First-principles data

Task: estimate the PET-MAD-S 1.6 (machine-learned potential) result for a (112̄0)-oriented In₃AsSb₂ surface [P3m1] (9.0 Å thin film).
Answer: γ_surf 0.46 J m-2

Task: estimate the HSE result for Na₃P₂NO₆ [Imm2].
Answer: calculated E_g 3.32 eV

Task: estimate the GGA-PBEsol result for a neutral C vacancy in SiC [I-4m2] (under +1% of biaxial strain in the (001) plane, 32-atom cell) (remark: doubtful: the moment doesn't fit the electron count, so bands are partly filled on this k-mesh).
Answer: net spin magnetisation per cell 1.864 μ_B and maximum site-projected spin moment 0.115 μ_B

Task: estimate the GGA-PBE result for Hf₄ZrC₂N₃ [Imm2].
Answer: density of electronic states g(E) within roughly 0.2 eV on either side of the Fermi level 0.243 states/eV per atom

Task: estimate the HSEsol result for CuPt-ordered InAlP₂ [R3m].
Answer: calculated E_g 1.99 eV
When Al0.5In0.5P (alloy, F-43m) is measured, the smallest direct gap is 2.69 eV (film, 5 K).

Task: estimate the GGA-PBE result for a (001)-oriented CoCu surface [P2/m] (18.2 Å thin film).
Answer: work function Φ 4.75 eV

Q: What does PBE+D3(BJ) give for KCl?
A: The volume is 31.0 Å3/atom.
Measurements on it find a volume of 30.94 Å³/atom (diffraction).

Task: estimate the GGA-PBEsol result for a neutral C vacancy (4-fold site) in NbSiC2 [P63mc] (32-atom cell).
Answer: density of electronic states g(E) within roughly 0.4 eV on either side of the Fermi level 0.346 states/eV per atom

Q: What does DFT-LDA give for neutral V_Ga (site 1 of 5) in In₃Ga₅N₈ [P3m1] (cell size N_atoms = 48)?
A: The net spin magnetisation per cell is 2.969 μ_B and the maximum site-projected spin moment is 0.710 μ_B.

Task: estimate the PBE+D3 result for the (001) surface of CuS2 [Pa-3] (8.6 Å film) (remark: doubtful: it includes the strain energy of another functional's geometry).
Answer: γ_surf 0.51 J m-2

Q: What does revTPSS give for Cd₃Ga₂SnO₈ [Cm] (remark: doubtful: it includes the strain energy of another functional's geometry)?
A: The E_f is -1.45 eV per atom.

Q: What does GGA-PBEsol give for GeSiO₄ [Pmmm]?
A: The lattice parameter along the a axis is 2.781 Å, the b-axis length is 6.098 Å and the c-axis length is 6.114 Å.

Task: estimate the GGA-PBE result for a free-standing 2D crystal of WTe₂.
Answer: work function Φ 4.35 eV

Task: estimate the HSEsol result for Ag substituting for Rb in Cs3RbF4 [Pm-3m] (1 in 4).
Answer: calculated widest gap in the density of states around E_F 5.352 eV and calculated E_LUMO − E_HOMO 5.352 eV

Q: What does GGA-PBE give for neutral Gaᵢ in GaAlN₂ [P3m1] (cell size N_atoms = 36) (remark: doubtful)?
A: The net spin magnetisation per cell is 0.452 μ_B and the maximum site-projected spin moment is 0.083 μ_B.

Q: What does r²SCAN give for a (010)-oriented GeSi₃ surface [Pmc2₁] (H-passivated thin film, t = 13.4 Å)?
A: The surface formation energy with respect to the bulk and H₂ molecules is 0.222 J m-2.

Q: What does GGA-PBEsol give for Y₂AsBr₃ [P4/mmm]?
A: The lattice parameter along the a axis is 5.671 Å and the c-axis length is 5.519 Å.

Task: estimate the MACE-MPA-0 (machine-learned potential) result for neutral Oᵢ in SiGe [Pm] (supercell size: 32 atoms, chemical potential limit: Ge-rich).
Answer: ΔE_f -1.97 eV

Task: estimate the GGA-PBEsol result for a (010)-oriented brookite TiO₂ surface [Pbca] (13.8 Å thin film).
Answer: mean nearest-neighbor separation 1.865 Å, distance between the top and bottom atomic planes of the slab 13.38 Å and shortest nearest-neighbor distance 1.784 Å

Task: estimate the r²SCAN result for neutral V_In in InGaAl₂N₄ [P4̄2m] (32-atom host supercell, chemical potentials taken from the elemental phases).
Answer: ΔE_f 5.77 eV

Task: estimate the PET-OMat-S (machine-learned potential) result for In₅P₄As [R3m].
Answer: bulk modulus K 56 GPa

Task: estimate the PET-MAD-S 1.6+D3(BJ) (machine-learned potential) result for Mg₃Cd₃Te₅S [P31m].
Answer: E_f -0.88 eV per atom

Q: What does GGA-PBE give for In₄GaAlP₆ [Cm]?
A: The average bond length from P to its 4 closest atoms is 2.515 Å.

Q: What does GGA-PBE give for neutral C_N in Ti₄Al₂CN [P3̄m1] (cell size N_atoms = 32)?
A: The mean outward displacement of first-shell atoms from the defect site is 0.007 Å and the maximum atomic displacement in the host lattice is 0.011 Å.